Simulation summary

compound & symmetry & system & functional & remark & result & lab value \\
\hline
orthorhombic NiTlO3 & #62 & (100) facet, 2 O termination above TlO & r2SCAN & - & surface relaxation Δz of the outer O atoms (relative to the slab center, outward positive) -0.19 Å & - \\
monoclinic ZnCa2AsN & #11 & (10-1) facet, As termination above CaZn, from the bulk band edges & HSE06 & - & E_vac − E_CBM 2.30 eV & - \\
monoclinic V2O3 & - & oxygen diffusion via vacancies, ion charge: -2, path: the easiest that leads in all three directions & r²SCAN+U on a learned potential's paths & - & energy barrier for 3D migration 1.17 eV & - \\
D022 Pd3V & - & (001) facet, 2 Pd termination above VPd and, on the other side, VPd termination above 2 Pd & r2SCAN & - & mean E_surf 1.88 J m⁻²; mean tensile surface stress τ (in-plane average) 1.5 N/m & - \\
orthorhombic Re4PrSi2 & #65 & (110) facet, Si termination above Re & r2SCAN & - & surface relaxation Δz of the outer Si atoms (relative to the slab center, outward positive) 0.06 Å & - \\
sulvanite-type TaCu3S4 & #215 & fluorine on the sulfur site (F_S) & r²SCAN with HSE06 band edges & - & zero-phonon line energy E_ZPL for capture of a hole by the defect with charge 0 2.01 eV; Franck–Condon shift for hole capture at charge 0 0.50 eV; average phonon energy for hole capture in charge state 0 25 meV; lower-bound estimate of the Huang–Rhys parameter S for hole trapping in charge state 0 20.3; crossing-point barrier for nonradiative multiphonon hole capture by the center in charge state 0 1.14 eV; peak emission energy E_em for hole capture at charge 0 (if radiative) 1.51 eV & - \\
LaAuSn0.75Ge0.25 & #186 & chemically disordered alloy & r2SCAN & - & formation energy per atom -0.95 eV per atom & - \\
tetragonal Sn2ZnTm & #129 & (112) facet, Sn termination above Tm2Zn2Sn2 & r2SCAN & - & surface relaxation Δz of the outer Sn atoms (relative to the slab center, outward positive) 0.12 Å & - \\
β-CrPO4 & #63 & - & r²SCAN+U & - & magnetization M 0.00 Bohr magnetons per atom & - \\
cubic ordered AlSb0.25As0.75 & #215 & (110) facet, Al2As2 termination above Al2SbAs, from the bulk band edges & r²SCAN+rVV10 & - & E_vac − E_VBM 5.33 eV & - \\
4H-SiC & P63mc & P on C's site next to interstitial C & HSE06 & P_C–C_i(+3) has rearranged away from the named sites & M_tot (q = +3) 0 μ_B & - \\
monoclinic InTeO3Cl & #14 & neutral tellurium monovacancy (V_Te), Te-rich & r²SCAN+rVV10 & - & defect formation enthalpy ΔH_f 6.63 eV & - \\
rhombohedral Ge3Te4 & #166 & - & r²SCAN+rVV10 & - & formation energy per atom -0.03 eV per atom & - \\
monoclinic PtSr8Si2O14 & #5 & (100) facet, O termination above O and Sr & r2SCAN & - & surface relaxation Δz of the outer O atoms (relative to the slab center, outward positive) -0.34 Å & - \\
Na2Ta4O11 & R-3c & self-trapped electron & r2SCAN & - & stabilisation energy of the self-trapped state 0.21 eV; trap level below the conduction band edge 0.93 eV; structural distortion energy ΔE_dist 0.72 eV & - \\
monoclinic CdAg2GeTeSe3 & #8 & (110) facet, half a plane of Se termination above Ag and Se, from the bulk band edges & r²SCAN+rVV10 & - & E_vac − E_VBM 5.75 eV & - \\
cubic Laves phase Ni2Pu & - & - & r2SCAN & - & cell volume per atom 14.9 A^3/atom & volume 15.29 Å³/atom (diffraction) \\
Ruddlesden-Popper ZrBa2O4 & - & neutral barium monovacancy (V_Ba), Ba-rich & r2SCAN & - & formation energy of the unrelaxed defect 9.97 eV & - \\
monoclinic SnPtSe4 & #12 & (100) facet, Se termination above Se and PtSn & r²SCAN+rVV10 & - & E_surf 0.19 J m⁻² & - \\
NbSe2.25S0.75 & #11 & chemically disordered alloy & r²SCAN+rVV10 & - & formation energy per atom -0.84 eV per atom & - \\
quartz-type GaAsO4 & - & silicon on the arsenic site (Si_As) & r²SCAN with HSE06 band edges & further charges may be stable & no. of unpaired electrons for defect charge 0 1; no. of unpaired electrons for defect charge -1 0.00 & - \\
tetragonal Ga2Fe5Si & #139 & (001) facet, Ga termination above 2 Fe & r2SCAN & - & surface relaxation Δz of the outer Ga atoms (relative to the slab center, outward positive) -0.25 Å & - \\
monoclinic WRb2O4 & #12 & cobalt on the tungsten site (Co_W) & HSE06 & - & (+1/0) CTL above the VBM 0.81 eV; (+1/0) CTL below the CBM 5.36 eV; (0/-1) CTL above the VBM 2.91 eV; (0/-1) CTL below the CBM 3.27 eV; (-1/-2) CTL above the VBM 4.25 eV; (-1/-2) CTL below the CBM 1.92 eV & - \\
rhombohedral NbZrC2 & #166 & (0001) facet, half a plane of Zr termination above C & r2SCAN & - & surface relaxation Δz of the outer Zr atoms (relative to the slab center, outward positive) -0.25 Å & - \\
tetragonal Mg3CaSiN4 & #88 & silicon monovacancy (V_Si) & r²SCAN with HSE06 band edges & further charges may be stable & emission FWHM at 300 K for hole capture in charge state -1 0.59 eV & - \\
scheelite-type VScO4 & - & scandium diffusion via vacancies, ion charge: 3, path: the easiest that leads in all three directions & r²SCAN on a learned potential's paths & - & energy barrier for 3D migration 2.69 eV & - \\
o-HfO2 & #29 & lanthanum–scandium complex (La_Hf–Sc_Hf) & PBE0 & - & association energy (energy cost of separating the pair) for La_Hf^{-1} + Sc_Hf^{-1} → (La_Hf–Sc_Hf)^{-2} -0.11 eV & - \\
monoclinic W2GaLiO8 & #13 & terbium on the lithium site (Tb_Li) & r²SCAN with HSE06 band edges & - & emission FWHM at 300 K for hole capture in charge state +1 0.65 eV & - \\
BaGa2Si2O8 & C2/c & N on O's site, site 8f at 0.14 0.12 0.73 & HSE06 & - & (+1/0) CTL above the VBM 1.38 eV; (+1/0) CTL below the CBM 4.62 eV; (0/-1) CTL above the VBM 3.18 eV; (0/-1) CTL below the CBM 2.82 eV & - \\
monoclinic ordered ZnSiSb0.5As1.5 & #5 & iron on the zinc site (Fe_Zn), at the defect's most favorable μ limit & r²SCAN with HSE06 band edges & - & charge-state +2 formation energy (E_F at the VB maximum) 2.49 eV; charge-state +1 formation energy (E_F at the VB maximum) 1.64 eV; charge-state 0 formation energy (E_F at the VB maximum) 1.71 eV; charge-state -1 formation energy (E_F at the VB maximum) 2.65 eV; charge-state -2 formation energy (E_F at the VB maximum) 4.68 eV & - \\
double perovskite WNiCa2O6 & - & (001) facet, half a plane of Ca2O2 termination above 2 O & r²SCAN+U & - & surface relaxation Δz of the outer O atoms (relative to the slab center, outward positive) 0.02 Å; surface relaxation Δz of the outer Ca atoms (relative to the slab center, outward positive) -0.33 Å & - \\
tetragonal ordered CdSe0.5S0.5 & #115 & selenium-on-sulfur antisite defect (Se_S), at the defect's most favorable μ limit & r²SCAN+rVV10 with HSE06 band edges & - & charge-state +2 formation energy (E_F at the VB maximum) 0.94 eV; charge-state 0 formation energy (E_F at the VB maximum) 0.03 eV & - \\